W_Re in hexagonal close-packed Re (1 in every 36 substituted) was studied in PBEsol, where its lattice constant a equals 2.750 Å, its lattice constant c equals 4.458 Å, its mean distance from the doped site to its 12 nearest neighbours equals 2.762 Å and its change in volume per atom equals 0.267 %. Within PBEsol, a (001)-oriented surface of GeSiN2O (space group P21, #4) (19.3 Å slab) is found to have an electron affinity of 3.7 eV. Within r2SCAN, O_F in CaCrF4 (space group I4/mcm, #140) (1 in every 16 substituted) is found to have a substitution energy of 1.3 eV. Within PET-OMat-S (machine-learned potential), ordered InP0.5As0.5 (space group R-3m, #166) is found to have a shear modulus (Hill average) of 27.82 GPa, a Young's modulus (Hill average) of 72.24 GPa, an elastic constant C11 of 96.58 GPa, an elastic constant C12 of 37.55 GPa, an elastic constant C13 of 45.16 GPa and an elastic constant C33 of 87.62 GPa. Within LDA, LaScBi2Al4O12 (space group P-42m, #111) (remark: doubtful: it includes the strain energy of another functional's geometry) is found to have a formation energy of -2.9 eV per atom. ordered La2Hf0.5Ti1.5O7 (space group R-3m, #166) was studied in PBE, where its mean electron effective mass equals 1.02 electron masses. Within PBE+D3(BJ), neutral V_Nb in NbS2 (space group P63/mmc, #194) (24-atom supercell) is found to have a density of states within about 0.4 eV of the Fermi level of 0.615 states/eV per atom. Neutral V_Al in AlB2N2P (space group Cm, #8) (36 atoms per supercell, pure elements as reference) was studied in PBE+D3(BJ), where its formation energy equals 5.4 eV. Within PW91, a (100)-oriented surface of WOS (space group Cmmm, #65) (10.4 Å slab) is found to have a calculated band gap of 0.0 eV. ordered Sn0.25Ge0.625Si0.125 (space group P3m1, #156) was studied in r2SCAN, where its lattice constant a equals 4.155 Å and its lattice constant c equals 13.62 Å. A (0001)-oriented surface of GaAlO3 (space group R-3, #148) (4.5 Å slab) was studied in HSE06@PBE, where its calculated smallest direct gap equals 4.395 eV. Experimentally, GaAlO3 (alloy, R-3c) has a band gap of 6.45 eV (film, XPS energy-loss onset). Within LDA, a (11-20)-oriented surface of ZrMoN2 (space group P-6m2, #187) (7.3 Å slab) is found to have a density of states within about 0.2 eV of the Fermi level of 0.613 states/eV per atom. Within SevenNet-0 (machine-learned potential), lakargiite (CaZrO3) is found to have a formation energy of -3.3 eV per atom. Experiment gives it a formation enthalpy of -1765.2 kJ/mol (298 K). Within PBE0@PBE, a (010)-oriented surface of BeZn2S2Se (space group Imm2, #44) (22.2 Å slab) is found to have a calculated band gap of 4.4 eV. A 2D sheet of ordered GaTe0.5Se0.5 (space group R3m, #160) (1-layer slab) was studied in r2SCAN+D3(BJ) (remark: doubtful), where its ionization potential equals 5.3 eV. Within PET-MAD-S 1.6 (machine-learned potential), neutral V_Ge in GeSi3C3Sn (space group P3m1, #156) (-1.5% biaxial strain in the (0001) plane of the ordered structure, 32-atom supercell, referenced to the pure elements) is found to have a formation energy of -1.2 eV. Within PBE+rVV10L, a (001)-oriented surface of reidite (ZrSiO4) (8.0 Å slab) (remark: doubtful: it includes the strain energy of another functional's geometry) is found to have a surface energy of 1.1 J/m². Within HSE06, a neutral Se-on-Pb antisite in rock-salt PbSe (space group Fm-3m) (32-atom cell) is found to have a calculated gap between filled and empty levels of 0.000 eV. Within PBE, neutral V_Si (site 4 of 10) in Ge2Si5 (space group P1, #1) (Ge-rich limit, 28-atom supercell) (remark: doubtful: it includes the strain energy of another functional's geometry) is found to have a formation energy of 2.6 eV. Within HSE03, I_Te in a sheet of BiSbSe2Te (I doping level: 25%) (remark: doubtful) is found to have a work function of 4.5 eV. Within PBE, the (100) surface of MgIn3 (space group I4/mmm) (11.5 Å film) is found to have a work function of 4.0 eV. Within HSE06@PBE, a (11-20)-oriented surface of InGaAlAs3 (space group P3m1, #156) (4.1 Å slab) is found to have an electron affinity of 3.4 eV. A (0001)-oriented surface of SnO2 (space group P3221, #154) (8.3 Å slab) was studied in SevenNet-0 (machine-learned potential), where its surface energy equals 0.4 J/m². A (001) thin film of NiSi (ca. 8 Å thick, outermost silicon exchanged for aluminum) was studied in r2SCAN, where its work function equals 4.0 eV. A 2D sheet of SnPt2SSe5 (space group Cm, #8) (1-layer slab) was studied in PBEsol (remark: doubtful), where its ionization potential equals 5.5 eV. Within revPBE+D3, the (11-20) surface of GaAlP2 (space group P3m1) (7.8 Å film) (remark: doubtful: it includes the strain energy of another functional's geometry) is found to have a surface energy of 0.9 J/m². Within r2SCAN, the (100) surface of Ca2Au2Pb (space group P4/mbm) (7.9 Å film) (remark: doubtful: it includes the strain energy of another functional's geometry) is found to have a surface energy of 0.9 J/m². Within PBE, a (110)-oriented surface of CoCuAs4 (space group P-1, #2) (11.6 Å slab) is found to have a surface energy of 0.4 J/m². Neutral V_Zr (site 2 of 2) in HfZr2Ti3N6 (space group P1, #1) (36-atom supercell) was studied in r2SCAN+SOC, where its density of states within about 0.4 eV of the Fermi level equals 0.331 states/eV per atom. D022 Ni3Nb was studied in PBE, where its density of states within about 0.2 eV of the Fermi level equals 0.437 states/eV per atom and its mean Fermi velocity equals 3.889 10⁵ m/s. A 2D sheet of ordered MoTe0.5S1.5 was studied in PBE, where its electron affinity equals 3.9 eV. W2NbVO8 (space group Cmm2, #35) was studied in PBE (remark: doubtful), where its largest spin moment on one atom equals 1.022 μB.